First-principles data

- CoNi₂Cu(100) (I4/mmm, No. 139), 7.0 Å thick: r²SCAN density of electronic states g(E) within roughly 0.2 eV on either side of the Fermi level 0.818 states/eV per atom, spin polarization near the Fermi level -70.05 %, largest local spin magnetic moment μ_spin 2.084 μB
- SrPd4Si2 (P42/mnm), (001) surface, 5.6 Å film: HSE12s workfunction 3.74 eV
- Mg₂Y₃Sc, film, in (101) orientation,, ~14 Å slab cut parallel to the {301} planes of the tetragonal parent structure: BLYP workfunction 2.09 eV
- K2SrCr2O8 (R-3m): GGA-PBEsol CBM effective mass 2.78 m₀
- Ni₂InBi (P6̄m2, No. 187), Ge dopant on a Bi site (site 1 of 2), substitution level 1/9: LDA density of electronic states g(E) within roughly 0.4 eV on either side of the Fermi level 0.655 states/eV per atom
- Mg₄IrRhGe₂(112̄0) (P6̄m2, No. 187), 4.3 Å thick: r²SCAN mean nearest-neighbour distance 2.569 Å, geometric slab thickness excluding atomic radii 2.497 Å, shortest interatomic contact 2.338 Å
- Rh₂NiIn₃(101̄0) (P3̄m1, No. 164), 3.9 Å thick: GGA-PBEsol (remark: doubtful) density of electronic states g(E) within roughly 0.2 eV on either side of the Fermi level 0.441 states/eV per atom
- Ti₆Bi₂N, film, in (0001) orientation,, ≈14-Å-thick layer, indices in the ordered crystal's lattice basis: r²SCAN workfunction 3.93 eV
- ZrSnS₄ (Pmn2₁, No. 31): HLE17 CBM effective mass 0.57 m₀
- Hf₃RhS₆ (R3̄, No. 148): HSE03 calculated electronic band gap 0.00 eV
- titanium dioxide(001) (Pnma, No. 62), 9.0 Å thick: HSEsol calculated lowest direct band-gap energy E_dir 4.264 eV [measured: bulk TiO2 (anatase, I41/amd): smallest direct gap 3.98 eV (experiment quoted from earlier work)]
- valentinite (antimony trioxide), (001) surface, 10.8 Å thick: r²SCAN mean nearest-neighbour distance 1.997 Å, geometric slab thickness excluding atomic radii 10.29 Å, shortest interatomic contact 1.943 Å
- MgPtIn(110) (F4̄3m, No. 216), 8.9 Å thick: GGA-PBEsol workfunction 4.10 eV
- CdZnO₂(010) (Pna2₁, No. 33), 13.7 Å thick: HSEsol (remark: doubtful: it includes the strain energy of another functional's geometry) surface energy σ 0.98 J m⁻²
- Y₃LuSc₄In₂N₁₀ (C2, No. 5): r²SCAN harmonic average of the effective mass of holes over crystal directions 0.462 m₀, E_mix (ref. Y₂Sc₂InN₅ and Lu₂Sc₂InN₅, both C2) 4.718 meV/atom
- Ti₃Zn₃N (Fd3̄m, No. 227), Hf dopant on a Ti site, substitution level 1/12: HSE substitution energy E_sub 0.15 eV
- Pt₅GaBi (P4/mmm, No. 123), Pb dopant on a Bi site, substitution level 1/4: LDA density of electronic states g(E) within roughly 0.4 eV on either side of the Fermi level 0.427 states/eV per atom
- TiNbAl₆(010) (C2/m, No. 12), 7.6 Å thick: r²SCAN surface energy σ 2.08 J m⁻²
- Ta4FeCo (I422), (100) surface, 9.0 Å film: r²SCAN workfunction 3.50 eV
- Y8GaGe3Te4 (R-3m), Si substituting for Ge, 1 in 6: GGA-PBEsol substitution energy E_sub 0.38 eV
- Cs₃RbAu₄O₄ (Imm2, No. 44): GGA-PBEsol G_VRH 10.36 GPa, Young's modulus (Voigt–Reuss–Hill average) 27.51 GPa, frequency of the highest optical mode at Γ in the computed cell 544.3 1/cm, E_mix (ref. RbAuO and CsAuO, both I4/mmm) 3.690 meV/atom, νH 0.328, aggregate compressional wave velocity VP 2.364 km/s
- V₇Al (R3̄m, No. 166), Zn dopant on an Al site, substitution level 1/4: vdW-DF2 (remark: doubtful: it includes the strain energy of another functional's geometry) substitution energy E_sub 0.86 eV
- CaGa4O7 (C2/c), P substituting for Ga (site 2 of 2), 1 in 8: HSE calculated largest eigenvalue gap in the neighborhood of the Fermi level 3.177 eV, calculated HOMO-LUMO energy gap ΔEHL 3.177 eV
- SrAg4Ge2 (P2/m): GGA-PBEsol density of electronic states g(E) within roughly 0.4 eV on either side of the Fermi level 0.329 states/eV per atom
- strontium nickelate(101̄0) (P6₃mc, No. 186), 4.6 Å thick: HSE06+BSE binding energy of the first direct exciton 2.247 eV, energy of the lowest optically active exciton 2.534 eV
- Cs₂AgCuO₄ (Amm2, No. 38): HISS (remark: doubtful) harmonic average of the effective mass of holes over crystal directions 2.213 m₀
- ZrSeTe (C2/m, No. 12), 2D sheet, 2L: rev-vdW-DF2 workfunction 5.20 eV
- CaIr₂SiGe (I4mm, No. 107), neutral Ir vacancy, simulation box of 25 atoms: MS1 density of electronic states g(E) within roughly 0.4 eV on either side of the Fermi level 0.328 states/eV per atom
- VPd3Cu2 (P4/mmm): GGA-PBEsol (remark: without LO-TO splitting) highest phonon wavenumber at q = 0 (without LO–TO splitting) 275 1/cm
- BaPt4Pd8 (C2/m), neutral Pd vacancy (10-fold site), 26-atom cell, from the pure elements: r2SCAN+SOC (remark: doubtful: it includes the strain energy of another functional's geometry) formation enthalpy 1.05 eV
- Sc₃RuAl₃Sn₂ (P6̄2m, No. 189): r²SCAN formation energy -0.70 eV atom⁻¹
- ZrRh₆Ge₄ (P6̄m2, No. 187): GGA-PBEsol B0 217 GPa